Benchmark for Cs3B3Se10 (P-1)

### Volume
| source | value | notes |
|---|---|---|
| r²SCAN+rVV10 | 28.5 Å³/atom | calculated |
| experiment | 28.71 Å³/atom | diffraction |